DFT results

HfCuLi2O4 (space group C2/m, monoclinic) / r2SCAN meta-GGA / mean atomic volume 10 Å³ per atom
FeNbV2O7 (space group P-1) / r2SCAN+U / mean atomic volume 11 Å³ per atom
TlHfO2F (space group Pnma) / r2SCAN+rVV10 / mean atomic volume 15 Å³ per atom
U3SrK4O12 (space group Im-3m, cubic) / r2SCAN meta-GGA / mean atomic volume 16 Å³ per atom [expt.: volume = 16.23 Å³/atom (diffraction)]
BiCaRb (space group P4/nmm, tetragonal) / r2SCAN meta-GGA / mean atomic volume 43 Å³ per atom
FeMnBi2O6 (space group P1, triclinic) / r2SCAN+U / mean atomic volume 13 Å³ per atom
LiBF4 (lithium tetrafluoroborate) (space group Cmcm, orthorhombic) / PBE0 / mean atomic volume 11 Å³ per atom [expt.: LiBF4 (P3121): volume = 12.67 Å³/atom (200 K, diffraction)]
CaMo6S8 (space group P-1), no spin / r2SCAN meta-GGA / mean atomic volume 20 Å³ per atom
MnVSi4 (space group P4/mmm, tetragonal), no spin / GGA-PBE / mean atomic volume 12 Å³ per atom
MgCsP (space group P4/nmm, tetragonal) / GGA-PBE / mean atomic volume 31 Å³ per atom
MoSI (space group C2/m, monoclinic) / r2SCAN+rVV10 / mean atomic volume 31 Å³ per atom
Ti8CoNi9Sn8 (space group P-42m) / r2SCAN meta-GGA / mean atomic volume 16 Å³ per atom
CsSbF6 (space group P-31c) / r2SCAN meta-GGA / mean atomic volume 25 Å³ per atom [expt.: CsSbF6 (R-3): volume = 18.62 Å³/atom (diffraction)]
Cu7Ir3Sr2 (space group P6/mmm, hexagonal) / r2SCAN meta-GGA / mean atomic volume 16 Å³ per atom
Fe2AgF3 (space group C2, monoclinic) / r2SCAN+U / mean atomic volume 22 Å³ per atom
CuFeSe2 (copper iron selenide) (space group P-42m, tetragonal) / r2SCAN meta-GGA / mean atomic volume 21 Å³ per atom [expt.: CuFeSe2 (P-42c): volume = 21.12 Å³/atom (diffraction)]
YCl3O4 (space group I-4m2, tetragonal) / r2SCANh / mean atomic volume 18 Å³ per atom
ordered GeSe0.5S0.5 (space group P2_1/m, monoclinic) / vdW-DF3-opt2 / mean atomic volume 22 Å³ per atom
CoRbO2 (space group Pna2_1, orthorhombic) / r2SCAN+U / mean atomic volume 16 Å³ per atom
HfCu2Cl4F2 (space group Fmmm, orthorhombic) / r2SCAN meta-GGA / mean atomic volume 24 Å³ per atom
Cu3Si2Te2O13 (space group P-1, triclinic) / r2SCAN+D4 / mean atomic volume 17 Å³ per atom
B-type terbium(III) oxide / r2SCAN meta-GGA / mean atomic volume 14 Å³ per atom [expt.: volume = 14.19 Å³/atom (diffraction)]
HfCuSn (space group P63/mmc) / r2SCAN meta-GGA / mean atomic volume 19 Å³ per atom
Hg3SnSe2F6 (space group P-3m1) / r2SCAN+rVV10 / mean atomic volume 20 Å³ per atom
Sc2SbS3Br3 (space group P2_1/m, monoclinic) / r2SCAN+D4 / mean atomic volume 27 Å³ per atom
AlNa3N2 (space group Ibam, orthorhombic) / GGA-PBE / mean atomic volume 14 Å³ per atom
Cu3TeS3I (space group R3m, rhombohedral) / r2SCAN+rVV10 / mean atomic volume 21 Å³ per atom
K2PtBr4 (potassium tetrabromoplatinate(II)) (space group P4/mmm, tetragonal) / r2SCAN meta-GGA / mean atomic volume 34 Å³ per atom
Ag7O8(O2) (space group R-3m) / r2SCAN meta-GGA / mean atomic volume 14 Å³ per atom
CoO(OH) (space group R3m) / r2SCAN meta-GGA / mean atomic volume 8 Å³ per atom [expt.: CoO(OH) (P63/mmc): volume = 7.77 Å³/atom (diffraction)]
CeRu4Si4 (space group I4/mmm) / r2SCAN meta-GGA / mean atomic volume 15 Å³ per atom
CdLiCsTe2 (space group I-4m2, tetragonal) / r2SCAN meta-GGA / mean atomic volume 35 Å³ per atom